compound & symmetry & case & functional & remark & energy of formation [eV/atom] & experiment \\
\hline
MnFeCo$_3$Ni$_3$ & P4mm & - & PET-OMat-S (machine-learned potential) & - & -0.04 & - \\
Sr$_2$LaNbO$_6$ & I4/m & - & revTPSS & - & -2.93 & - \\
CdCl2 & R-3m & - & PET-OMAD-S+D3(BJ) (machine-learned potential) & - & -1.17 & formation enthalpy = -391 kJ/mol, or -1.35 eV/atom (298 K, thermochemical tables) \\
CoAg & P3m1 & moments aligned ferromagnetically & LDA & doubtful: it includes the strain energy of another functional's geometry & 0.27 & - \\
MnRhGe & Ima2 & - & PBE & - & -0.35 & - \\
ordered PtS$_{0.5}$Se$_{1.5}$ & Cm & - & LDA & doubtful: it includes the strain energy of another functional's geometry & -0.42 & - \\
TaN & P$\bar{6}$2m & - & PBE & - & -1.18 & TaN (hexagonal): formation enthalpy = -251 kJ/mol (298 K) \\
TaWSe3Te & P3m1 & - & MS2 & doubtful: it includes the strain energy of another functional's geometry & -0.52 & - \\
Tl$_2$SnF$_6$ & P$\bar{3}$m1 & - & LDA & doubtful: it includes the strain energy of another functional's geometry & -2.36 & - \\
PbCdSe$_2$ & P$\bar{6}$m2 & - & LDA & doubtful: it includes the strain energy of another functional's geometry & -0.20 & - \\
NaTl-type LiCd & Fd$\bar{3}$m & - & PBE & - & -0.26 & - \\
Sr$_2$TiSnO$_6$ & P4/mmm & - & PBE & doubtful: it includes the strain energy of another functional's geometry & -2.63 & - \\
Al3B5N8 & P3m1 & - & PBE+D4 & doubtful: it includes the strain energy of another functional's geometry & -0.61 & - \\
LaAlO$_3$ & P3m1 & - & r2SCAN & - & -2.97 & LaAlO3 (perovskite, R-3c): formation enthalpy = -1801.6 kJ/mol (298 K) \\
Ag$_2$MnSn$_2$F$_{14}$ & C2/m & - & PBE+U & - & -2.39 & - \\
KAgO & I4/mmm & - & RPBE & doubtful: it includes the strain energy of another functional's geometry & -0.74 & - \\